Calculated properties

Calculations on Sc2AlTi4Ge2N10 (P-3m1) with r²SCAN yield a ΔEf of -1.42 eV atom⁻¹.

With HSE06, we obtain for CuBeAlO3 (copper beryllium aluminum oxide) (P3m1) a theoretical minimum direct band gap of 3.89 eV.

Calculations on Li8Cr3Si6F6 (I4/mmm) with r²SCAN (remark: the magnetic order is undecided) yield a net magnetization of 0.09 μ_B/atom.

With HSE06, we obtain for SrAgAlSb2 (strontium silver aluminum antimonide) (P3m1) a net magnetization of 0.00 μ_B/atom.

With r2SCANh, we obtain for Li2WO4 (lithium tungsten oxide) (C2/m) a net magnetization of 0.00 μ_B/atom.

Calculations on CsLiBe2I3BrCl2 (P1) with G₀W₀@r2SCAN yield a minimum direct G0W0 band gap (r2SCAN starting point) of 6.72 eV and a lowest direct bandgap relative to the fundamental bandgap (one-shot GW from r2SCAN) of 0.00 eV.

With r²SCAN, we obtain for the (010) surface of Ge3N4 (Pmn21) an ionization energy of 6.54 eV.

With DD-r2SCANH with spin-orbit coupling, we obtain for TlIn2I3 (thallium indium iodide) (P-3m1) a smallest vertical gap relative to the band gap Eg, both from DD-r2SCANH of 0.26 eV.

With r²SCAN, we obtain for Pd25Ge9 (palladium germanide) (P-3) a G-modulus of 37 GPa and a Young modulus of 103 GPa.

Calculations on TaSi2P4 (R3m) with r2SCAN+D4 yield a volume per atom of 19.3 A^3/atom.

Calculations on NaBi3S5 (C2/m) with r2SCAN+rVV10 yield a density of 5.74 g/cm^3, an energy above the convex hull of competing phases of 26 meV per atom and an E_coh of 3.31 eV atom⁻¹.

Calculations on Ti2CN (R-3m) with r²SCAN yield a r2SCAN electron-phonon resistivity at 300 K in the lowest-resistivity direction of 12.73 micro-ohm cm, a maximum-to-minimum directional resistivity ratio from the r²SCAN functional of 1.06, an electrical resistivity due to phonon scattering at 77 K, calculated with Ziman's formula and the r2SCAN functional of 0.59 micro-ohm cm, a phonon-limited (1/ρ)(dρ/dT) at T = 300 K from r2SCAN of 0.498 % per K, a τ_Drude (300 K, r2SCAN) of 9.4 fs and a plasma energy ħω_p (r2SCAN) of 6.33 eV.

With Boltzmann equation in the hybrid HSE06, we obtain for CuBe2BS4 (P-42m) a proportion of lattice thermal conductivity due to interband phonon tunnelling at 300 K (Boltzmann transport, HSE06) of 0.76 %, a lattice thermal conductivity anisotropy ratio κ_max/κ_min at 300 K (BTE, HSE06) of 1.02, a min. principal κL (300 K, BTE, HSE06) of 20.76 W/(m·K), an average phonon linewidth as a percentage of frequency at 300 K from a BTE calculation at the HSE06 level of 0.71 % and an orientation-averaged phonon thermal conductivity at 300 K calculated with the HSE06 hybrid functional of 20.9 W/(m·K).

Calculations on KMoO3 (potassium molybdenum oxide) (Pm-3m) with r²SCAN yield a ΔEf of -2.23 eV atom⁻¹.

Calculations on Li2PdCuH6 (lithium palladium copper hydride) (Fm-3m) (spin-orbit: if heavy) with anisotropic Eliashberg theory in r2SCAN yield a r2SCAN superconducting critical temperature from the anisotropic Eliashberg equations with any spin–orbit coupling (SOC) correction applied of 29.6 K.

When YOF (R-3m) is measured, the band gap is 7.2 eV (powder). With HSE06, we obtain for YOF (P-4) a theoretical minimum direct band gap of 6.80 eV.

Calculations on BaSr3Sc2Ga2O10 (P1) with DD-RSH-CAM with spin-orbit coupling yield a theoretical Eg of 5.98 eV.

Calculations on PbSiF6 (C2/c) with DD-RSH-CAM with spin-orbit coupling yield a theoretical Eg of 9.28 eV.

Calculations on NaGaTe2 (sodium gallium telluride) (Cmc2_1) with r²SCAN yield an electronic part of the relative permittivity (εel) of 6.45, a min ω_opt(Γ) of 28 cm^-1, a maximum phonon frequency ω_max at Γ (with NAC) of 244 cm^-1 and an average frequency of the IR-active modes of 148 cm^-1.

In experiments on AlN (P63mc), the thermal conductivity is 285 W/(m K) (295 K). With Boltzmann equation in the hybrid HSE06, we obtain for AlN (aluminum nitride) (F-43m) (temperature: 300) a direction-averaged lattice thermal conductivity κ_lat at 300 K from the HSE06 phonon BTE of 313.47 W/(m·K), a min. principal κL (300 K, BTE, HSE06) of 313.47 W/(m·K), a lattice thermal conductivity anisotropy ratio κ_max/κ_min at 300 K (BTE, HSE06) of 1.00, an average phonon linewidth as a percentage of frequency at 300 K from a BTE calculation at the HSE06 level of 0.20 % and a proportion of lattice thermal conductivity due to interband phonon tunnelling at 300 K (Boltzmann transport, HSE06) of 1.00 %.

With r2SCAN+rVV10, we obtain for SiSe4 (I-42d) a density of 4.32 g/cm^3 and an E_coh of 3.31 eV atom⁻¹.

With r²SCAN, we obtain for CaZnTaN3 (Cc) a volume per atom of 14.4 A^3/atom.

Calculations on intermetallic LiSnBi3 (R3m) with r²SCAN yield a density of 8.01 g/cm^3, an energy above the convex hull of competing phases of 83 meV per atom, an E_coh of 2.42 eV atom⁻¹ and a N(EF) of 0.155 per eV per atom.

Calculations on LiScWMo2O8 (Cmc21) with HSE06 yield a net magnetization of 0.00 μ_B/atom.